Calculated properties

Calculations on the (100) tetragonal Cu₁₆AlB₁₅Se₃₂ surface [I4̄] with r2SCAN yield a surface formation energy of 1.2 J/m2.
With HSE06, we obtain for wadeite-type Rb₂TiSi₃O₉ a calculated direct band gap of 5.10 eV.
With r²SCAN+rVV10, we obtain for rhombohedral Cd₃In₂Te₆ [R3] a ΔH_f of -0.5 eV per atom.
Calculations on triclinic KGaH₄P₄O₁₄ [P1̄] with r²SCAN+rVV10 yield a magnetic moment of 0.0 μB per atom.
Calculations on the (211) surface of LiMgPdGa [F-43m] with r²SCAN+rVV10 yield a surface formation energy of 1.0 J/m2.
Calculations on the (112̄0) hexagonal AgCuGa₂O₄ surface [P6̄m2] with RPBE (remark: on (11−20), next to Ag) yield a DFT-RPBE H₂ dissociation barrier starting from the gas-phase molecule of 0.562 eV and an E_TS for H₂ dissociation in RPBE of 0.56 eV.
With r2SCAN, we obtain for τ-Hf₂Co₂₁B₆ a maximum local moment m_max of 2.13 μ_B, a saturation magnetisation μ_0M_s of 1.10 T, a magnitude of the spin polarization at the Fermi level of 61 % and an E(lowest non-FM order) − E(FM) of 20 meV per magnetic atom.
With r2SCAN, we obtain for the (111) surface of Hf2Co2Zn [P4/mbm] a surface formation energy of 2.1 J/m2.
Calculations on orthorhombic silver sulphide (Ag₂S) [P2₁2₁2₁] with r2SCAN yield a volume per atom of 18 Å3/atom. When Ag2S (P21/c) is measured, the volume is 17.97 Å³/atom (diffraction).
Calculations on tetragonal CdIn₂F₄ [I4/mmm] with r²SCAN+rVV10 yield a volume per atom of 18 Å3/atom.
Calculations on the (110) surface of Ti4NbSiSb2 [I4/mcm] with r2SCAN yield a surface formation energy of 1.5 J/m2.
With r2SCAN, we obtain for tetragonal CuAuSn [I4/mmm] a ΔH_f of -0.1 eV per atom.
Calculations on tetragonal InGe₂Sb [I4̄2d] with r²SCAN+rVV10 yield a G-modulus of 30 GPa and an E of 77 GPa.
Calculations on rhombohedral zinc trifluoromethanesulfonate (ZnC₂S₂O₆F₆) [R3̄] with the RPA on parting layers (on PBEsol's orbitals, with r²SCAN+rVV10's spacing and relaxation) yield a RPA interlayer binding energy of 4.1 meV/Å².
With r²SCAN+rVV10, we obtain for monoclinic CaBiO₃ [P2₁/c] a magnetic moment of 0.0 μB per atom.
Calculations on TmFe2Al [Pmma] with r2SCAN yield a ΔH_f of -0.3 eV per atom.